Calculated properties

NaPd2AlO6 (P-31m) by r2SCAN+rVV10 -> density 4.63 g/cm³, energy above competing phases 18 meV/atom, cohesive energy 4.53 eV/atom
F4Li2Mg (Imma) by r2SCAN -> volume 10.0 Å³/atom
BaF5Ti (Imma) by PBEsol -> width W of the frontier d bands 0.76 eV, strongest hopping in the frontier d bands 0.184 eV, spread of the frontier d orbitals' levels 0.16 eV
Ni3S6V2 (C2/m) by r2SCAN -> energy of formation -0.69 eV/atom
CuMnO5P (C2/c) by r2SCANh -> calculated least direct gap 1.51 eV, density 4.36 g/cm³
Ge2N2Sr (P-3m1) by a learned potential, on a structure that the potential relaxed and DFT didn't -> volume by a learned potential, on a structure that it relaxed and DFT didn't 16.08 Å³ per atom, formation energy by a learned potential, on a structure that it relaxed and DFT didn't -0.110 eV per atom, energy above rivals by a learned potential, on a structure that it relaxed and DFT didn't 465 meV per atom
AgKTe (P6_3/mmc) by HSEsol -> volume 31.0 Å³/atom
delafossite CuCoO2 (R-3m) by PBE -> volume 10.1 Å³/atom; vs expt.: volume = 10.05 Å³/atom (diffraction)
Ba3Cl2Ge (Fddd), treated as non-magnetic by HSEsol -> energy of formation -1.67 eV/atom
NaCuI2 (I-42d) by r2SCAN -> energy of formation -0.78 eV/atom
B2NU2 (R-3m) by r2SCAN -> calculated band gap 0.00 eV
CuOSeY (P4/nmm) by r2SCAN -> energy of formation -2.18 eV/atom
Au2S2Te (P2/c) by r2SCAN+rVV10 -> calculated least direct gap 0.70 eV
C3Mo2Ni2Ta3 (I4/mmm) by r2SCAN -> energy of formation -0.37 eV/atom
S3SnSr (Pnma) by r2SCAN+rVV10 -> energy of formation -1.34 eV/atom
BiCaLi (P6_3mc) by r2SCAN+rVV10 -> net moment 0.00 μB/atom
NaTl3 (Pm-3m) by PBEsol -> net moment 0.00 μB/atom
RbCdZrF7 (P21/m) by r2SCAN -> energy of formation -3.39 eV/atom
UCr2Si2C (P4/mmm) by r2SCAN -> largest atomic moment 1.82 μB, magnetisation 0.00 T, size of the spin polarisation at Fermi level 0.0 %, lead of parallel spins over the best other order -28 meV per magnetic atom
LaNb2O6 (Pmma) by r2SCAN (remark: the magnetic order is undecided) -> net moment 0.05 μB/atom
B2FeNi (I4_1md) by r2SCAN -> bulk modulus 244 GPa
GaPt4Sc (P4/mmm) by r2SCAN -> bulk modulus 212 GPa
Ag3S4Ta (P-43m) by r2SCAN -> net moment 0.00 μB/atom
CrO6ScV2 (R3) by r2SCAN+U -> net moment 0.00 μB/atom
Ti3InN (Pm-3m) by r2SCAN -> largest atomic moment 0.38 μB, magnetisation 0.00 T, size of the spin polarisation at Fermi level 0.0 %, lead of parallel spins over the best other order -8 meV per magnetic atom
Sb2YZn (P4/nmm), treated as non-magnetic by r2SCAN -> density 6.71 g/cm³, cohesive energy 3.24 eV/atom, states at Fermi level 0.425 per eV per atom
Co2CuV (Fm-3m) by r2SCAN -> largest atomic moment 1.54 μB, magnetisation 0.00 T, size of the spin polarisation at Fermi level 0.0 %
Cu2S4TiZn (I-4) by HSE06 -> calculated band gap 2.34 eV
InGaCm2O6 (P2_1/c) by HSE06 -> calculated least direct gap 4.40 eV
inverse spinel Mn2NiO4 (Imma) by r2SCAN -> volume 10.4 Å³/atom; vs expt.: Mn2NiO4 (Fd-3m): volume = 10.77 Å³/atom (diffraction)
Cl2HgTl (I4/mmm) by r2SCAN+rVV10 -> energy of formation -0.92 eV/atom
Fe4P2Y (P4_2/mnm) by r2SCAN -> energy of formation -0.65 eV/atom